Calculations on a two-dimensional crystal of tungsten telluride WTe2 with HSE06@PBE (remark: doubtful: the step to a band edge, which was taken from another method's bands, may not hold here) yield a calculated E_g of 1.75 eV.
Calculations on cubic TiBaO3 with SevenNet-0 (machine-learned potential) yield an E_f of -3.13 eV atom⁻¹. In experiments on TiBaO3 (P4mm), the formation enthalpy is -1659.8 kJ/mol (298 K).
With DFT-LDA, we obtain for ordered W0.5Mo0.5 (Cmme, #67) (biaxially strained by +0.8% in the (001) plane) a near-Fermi-level density of states (DOS, window half-width ≈ 0.2 eV) of 0.558 states/eV per atom, an energy relative to the unstrained structure of 3.211 meV/atom and an avg. in-plane stress (+ = tension) of 4.023 GPa.
Calculations on PbSnI4 (R-3m) with DFT-LDA yield a calculated E_g of 1.76 eV.
Calculations on the hafnium nitride Hf8N5 (P-4m2, #115) with r2SCAN meta-GGA yield a near-Fermi-level density of states (DOS, window half-width ≈ 0.4 eV) of 0.416 states/eV per atom.
Calculations on Cd2TiSnO6 (R3) (+1.6% biaxial strain in the (0001) plane) with DFT (PBEsol) yield a volume of 12.5 Å^3/atom.
With RPBE, we obtain for La2CoHfO6 (P4/mmm) a near-Fermi-level density of states (DOS, window half-width ≈ 0.2 eV) of 0.193 states/eV per atom and a spin polarization around the Fermi energy of -19.40 %.
With WC, we obtain for rutile NiF2 (P42/mnm, #136) a volume of 10.9 Å^3/atom. Experimentally, it has a volume of 11.11 Å³/atom (diffraction).
With MS2, we obtain for a two-dimensional crystal of indium selenide InSe (both in-plane lattice constants changed by -1.5%) a hole effective mass (harmonic mean over directions) of 5.046 m₀.
With r2SCAN meta-GGA, we obtain for La2SbF2Cl (P4mm, #99) a calculated lowest direct bandgap of 0.490 eV.
With MEAM (force field), we obtain for Pt2Mo-type Ni2V (Immm, #71) (+2% [100] uniaxial strain, lateral dimensions fixed) (remark: doubtful: it relaxed to a cell whose proportions differ from the given one's by over 8%) a lowest optical-branch frequency at the BZ center (negative for an imaginary mode) of 208.9 cm^-1.
Calculations on the lutetium vanadium phosphide LuV4P2 (P42/mnm, #136) with DFT (PBE) yield an E_f of -0.77 eV atom⁻¹.
Calculations on MnFe2 (P-3m1) (-1% biaxial strain in the (0001) plane) with PET-OMat-S (machine-learned potential) yield an energy relative to the unstrained structure of 2.914 meV/atom and an avg. in-plane stress (+ = tension) of -4.255 GPa.
Calculations on ScTaNb2Mn2 (Imm2) (at 5 GPa) with revPBE yield a volume of 16.2 Å^3/atom.
With DFT (PBEsol), we obtain for ordered TaW0.5Mo0.5P2 (P3m1, #156) a near-Fermi-level density of states (DOS, window half-width ≈ 0.2 eV) of 0.407 states/eV per atom.
With DFT (PBEsol), we obtain for NaCl-type SnSe (using the PbSe cell parameters) a bulk modulus B of 40 GPa. In the lab, unstrained SnSe (alpha-SnSe, GeS type, orthorhombic Pnma) shows a bulk modulus of 31.1 GPa (synchrotron powder XRD in DAC).
Calculations on the molybdenum rhenium selenide MoReSe4 (P-6m2, #187) (using the MoReS4 cell parameters) with DFT-LDA yield a near-Fermi-level density of states (DOS, window half-width ≈ 0.2 eV) of 0.459 states/eV per atom.
With DFT (PBEsol), we obtain for the vanadium ruthenium tantalum oxide VRu2TaO8 (Cmm2, #35) a volume of 10.4 Å^3/atom.
With PET-MAD-S 1.6 (machine-learned potential), we obtain for β-Si3N4 (biaxially strained by -1.5% in the (0001) plane) an energy relative to the unstrained structure of 8.014 meV/atom and an avg. in-plane stress (+ = tension) of -8.380 GPa.
Calculations on intermetallic Au2AlSn (P-6m2, #187) with PW91 yield a volume of 21.3 Å^3/atom.
With DFT (PBE), we obtain for the manganese aluminum carbide Mn3AlC (Pm-3m, #221) a magnetic moment of 0.78 μ_B/atom. In the lab, it shows a saturation moment per atom of 0.75 μB (cubic perovskite).
With r2SCAN meta-GGA, we obtain for the rubidium scandium tantalum oxide Rb2ScTa2O8 (P4/mmm, #123) (using the Cs2ScTa2O8 cell parameters) a calculated E_g of 0.00 eV.
With DFT (PBEsol), we obtain for ordered Ga0.5Sc0.5N (P3m1, #156) a lattice constant a of 3.095 Å, a c of 14.86 Å, a ρ of 5.764 g/cm^3 and a mean nearest-neighbor separation of 2.163 Å.
With DFT (PBEsol), we obtain for Ti4CdAlC2 (P-6m2) (+1.6% biaxial strain in the (10-10) plane) (remark: doubtful) a shortest center-to-vertex distance in the Cd coordination polyhedron of 3.046 Å.
Calculations on ordered Ta0.5Nb0.5Co2 (P-6m2, #187) (biaxially strained by -0.8% in the (0001) plane) with DFT (PBE) yield a magnetic moment of 0.21 μ_B/atom.
Calculations on ordered Sn0.25Ge0.75O2 (Cmmm, #65) (uniaxial strain ε = -4.5% along [001]) with PBEsol+D3 yield an average electron effective mass of 0.22 m₀.
Calculations on intermetallic Cu3Al (P63/mmc, #194) with r2SCAN meta-GGA yield a near-Fermi-level density of states (DOS, window half-width ≈ 0.2 eV) of 0.290 states/eV per atom and a total energy with respect to the Pmmm structure of -46.27 meV/atom.
Calculations on KPb2PCl2 (P-6m2) (at 4 GPa) with DFT (PBEsol) yield a volumetric strain of -8.970 %.
With HSE06 hybrid DFT, we obtain for TiZrO4 (Cmmm) (on the lattice of HfZrO4) a calculated lowest direct bandgap of 3.543 eV. In experiments on unstrained TiZrO4 (alloy, Pbcn), the band gap is 3.65 eV (diffuse reflectance at room temperature).
With PET-MAD-S 1.6 (machine-learned potential), we obtain for wurtzite AlAs (P63mc) (-3.6% uniaxial strain along [11-20]) an energy relative to the unstrained structure of 10.70 meV/atom and a uniaxial stress σ (positive in tension) of -4.254 GPa.
Calculations on the lithium nickel tungsten oxide Li2NiW2O8 (P-1, #2) with HSE06 hybrid DFT yield a calculated E_g of 4.04 eV.
Calculations on ordered Sn0.375Si0.625 (R3m, #160) (+2.4% (0001) biaxial strain, out-of-plane dimension fixed) with DFT-LDA (remark: doubtful) yield an energy relative to the unstrained structure of 14.32 meV/atom.